DFT results

compound, space group, functional, computed direct band gap [eV], experiment
rhombohedral AgNO3, No. 160, HSE06@PBE, 4.131, -
orthorhombic ordered Na0.25Li0.75H, No. 47, HSE06@PBE, 4.545, -
trigonal ZnSiN2, No. 156, SCAN, 0.940, -
cubic perovskite SrTiO3, -, GW (G0W0 from PBE), 3.752, "smallest direct gap = 3.75 eV (perovskite, ellipsometry)"